Task: estimate the PET-OMat-S (machine-learned potential) result for a (010)-oriented TiSiGe surface [Fdd2] (slab thickness = 6.5 Å).
Answer: E$_{surf}$ 1.5 J/m^2

Q: What does TM give for neutral V$_{\mathrm{Pd}}$ (next to 2 Cu and 10 Pd) in CuPd$_7$ [Fm-3m] (32 atoms per supercell) (remark: doubtful)?
A: The mean density of states in a window of roughly ±0.4 eV centred on E$_F$ is 1.397 states/eV per atom.

Task: estimate the DFT-PBEsol result for AgPt [Pmmn].
Answer: mean density of states in a window of roughly ±0.2 eV centred on E$_F$ 0.467 states/eV per atom and ⟨v$_F$⟩ 6.969 10⁵ m/s

Q: What does PET-MAD-S 1.6 (machine-learned potential) give for the (10-10) surface of ScAgSn [P63mc] (11.8 Å film)?
A: The E$_{surf}$ is 1.4 J/m^2.

When BiS2 (C2/m) is measured, the band gap is 1.1 eV (monoclinic high-pressure phase, powder, UV-Vis-NIR spectroscopy).
Q: What does HSE06+D3(BJ) give for bismuth disulfide (BiS$_2$) [C2/m]?
A: The calculated widest gap in the density of states around E$_F$ is 1.706 eV and the calculated HOMO-LUMO energy gap ΔE$_{HL}$ is 1.706 eV.

Task: estimate the DFT-PBEsol result for a (11-20)-oriented AgAuSr surface [P-6m2] (slab thickness = 9.4 Å).
Answer: E$_{surf}$ 0.9 J/m^2

Task: estimate the MS1 result for the (010) monoclinic Ga2SSeTe surface [Cm, #8] (7.8 Å slab) (remark: doubtful: it includes the strain energy of another functional's geometry).
Answer: E$_{surf}$ 0.2 J/m^2

Q: What does GFN1-xTB (tight binding) give for a neutral Sn vacancy (site 1 of 2) in Sn2Si6C7Ge [R3m] (48-atom cell)?
A: The mean density of states in a window of roughly ±0.4 eV centred on E$_F$ is 0.204 states/eV per atom.

Task: estimate the DFT (r2SCAN) result for In$_{\mathrm{Ag}}$ in AgNiRu$_2$ [Cmmm] (1 of 9 replaced).
Answer: lattice parameter along the a axis 5.130 Å, b-axis lattice constant 8.124 Å, unit cell dimension c 2.643 Å, average bond length at the dopant site (12 nearest neighbors) 2.717 Å and relative change in volume per atom 0.666 %

Q: What does DFT-PBEsol give for φ-AgIn2 [I4/mcm]?
A: The bulk modulus B$_0$ is 66 GPa.

Q: What does DFT (r2SCAN) give for As$_{\mathrm{Al}}$ in nickel aluminate (NiAl$_2$O$_4$) [I4$_1$/amd] (1 of 8 replaced)?
A: The mean density of states in a window of roughly ±0.4 eV centred on E$_F$ is 0.236 states/eV per atom, the spin polarisation in the vicinity of the Fermi level is -87.09 %, the net spin magnetisation per cell is 7.999 μ_B and the maximum atom-resolved spin moment is 1.668 μ_B.

Task: estimate the HISS result for a (010)-oriented CoMgAs surface [Pnma] (slab thickness = 5.9 Å) (remark: doubtful: it includes the strain energy of another functional's geometry).
Answer: E$_{surf}$ 1.3 J/m^2